First-principles data

Compound	Space group	System	Method	Remark	Result	observed
rhombohedral LiPF$_6$ (lithium hexafluorophosphate)	#148	+2% biaxial strain in the (0001) plane	PBEsol	-	electron effective mass 0.82 m_0	-
trigonal AuBiTe$_2$	#156	-	PBE+D3(BJ)	-	mean density of states in a window of roughly ±0.2 eV centred on E$_F$ 0.292 states/eV per atom; average v$_F$ 3.350 10⁵ m/s	-
Ge7Si3	R3m	-0.5% biaxial strain in the (11-20) plane	GFN1-xTB (tight binding)	-	volume 23.5 Å³/atom	-
hcp ruthenium	-	-0.5% biaxial strain in the (0001) plane	GFN1-xTB (tight binding)	-	E(ε) − E(0) 0.952 meV/atom; average in-plane stress (tensile positive) -2.464 GPa	-
Al5P4As	I-4	-	GFN1-xTB (tight binding)	-	Hill-averaged shear modulus G$_H$ 36.47 GPa; Hill-averaged Young's modulus 93.14 GPa; C11 109.9 GPa; C12 45.24 GPa; C13 53.64 GPa; C33 102.0 GPa	-
hexagonal WMo$_3$N$_4$	#187	+3.6% shear strain between [11-20] and [1-100]	PET-OMAD-S (machine-learned potential)	-	E(ε) − E(0) 6.812 meV/atom; shear stress component 6.357 GPa	-
NaCl-type sodium bromide	-	-	GW (G0W0@PBE)	-	calculated direct band gap 6.549 eV	band gap 7.1 eV
orthorhombic FeCoNi$_2$	#25	-2% biaxial strain in the (001) plane	PBEsol	-	a-axis lattice constant 3.412 Å; unit-cell parameter b 3.421 Å; c-axis length 7.125 Å; density 9.271 g/cc; mean nearest-neighbor separation 2.416 Å; minimum first-shell distance around Co 2.416 Å	-
orthorhombic TaMoN$_2$	#44	-	WC	-	mean density of states in a window of roughly ±0.2 eV centred on E$_F$ 0.352 states/eV per atom; average v$_F$ 4.915 10⁵ m/s	-
AgCu4NiSn2	R3m	at 2 GPa	PBEsol	-	a-axis lattice constant 4.305 Å; c-axis length 21.19 Å; density 9.639 g/cc; mean nearest-neighbor separation 2.560 Å; minimum first-shell distance around Ni 2.475 Å; first-shell Ni bond distance (max.) 2.630 Å	-
tetragonal CaLaScO$_4$	#107	-	r²SCAN	-	electron effective mass 0.71 m_0	-
hexagonal GaYN$_2$	#187	-	PBE	-	volume 15.0 Å³/atom	-
orthorhombic SnSiO$_4$	#65	-	rev-vdW-DF2	-	volume 10.2 Å³/atom	-
orthorhombic Ga (gallium)	#64	+0.8% uniaxial strain along [010]	PBEsol	-	first-shell Ga bond distance (max.) 2.773 Å; average strain perpendicular to the loading direction -0.170 %	-
rutile hafnium oxide	-	+1.5% biaxial strain in the (001) plane	PBE	without LO-TO splitting	highest phonon wavenumber at q = 0 (without LO–TO splitting) 744 cm-1	unstrained HfO2 (P21/c): highest zone-centre phonon 773 cm⁻¹ (Raman scattering)
rock-salt yttrium antimonide	#225	on the lattice of YBi	MACE-MPA-0 (machine-learned potential)	-	compression modulus 46 GPa	unstrained YSb (Fm-3m): bulk modulus 58 GPa
L12 LaPd3	Pm-3m	-	rev-vdW-DF2	-	lowest Γ-point phonon frequency excluding acoustic modes (imaginary reported as negative) 93.16 cm-1	-
BaSrTi2O6	P4/mmm	-0.5% uniaxial strain along [001]	PET-MAD-S 1.6 (machine-learned potential)	-	volume 12.3 Å³/atom	-
rhombohedral SnSi$_4$C$_5$	#160	-	PET-MAD-S 1.6 (machine-learned potential)	-	Hill-averaged shear modulus G$_H$ 148.7 GPa; Hill-averaged Young's modulus 356.0 GPa; C11 413.5 GPa; C12 106.0 GPa; C13 61.24 GPa; C33 479.1 GPa	-
orthorhombic TiNbRu$_4$RhAl$_3$	#38	-	PET-OMat-S (machine-learned potential)	-	volume 14.4 Å³/atom	-
monoclinic ZrTiPd$_2$Si$_4$	#6	-2% biaxial strain in the (100) plane	r²SCAN	-	mean density of states in a window of roughly ±0.2 eV centred on E$_F$ 0.281 states/eV per atom; E(ε) − E(0) 6.810 meV/atom; average in-plane stress (tensile positive) -3.492 GPa	-
CoNiBr$_4$	-	two-dimensional crystal, +1.5% biaxial strain in its plane	LDA	-	magnetic moment 0.80 μ_B/atom	-
ScGa2AlO6	R3	-	MS2	-	calculated energy band gap 4.44 eV	-
monoclinic Cs$_2$PNO$_6$	#6	+2% biaxial strain in the (100) plane	PBEsol	-	first-shell Cs bond distance (max.) 3.688 Å; lattice strain Δd/d$_0$ of the (100) planes -2.462 %	-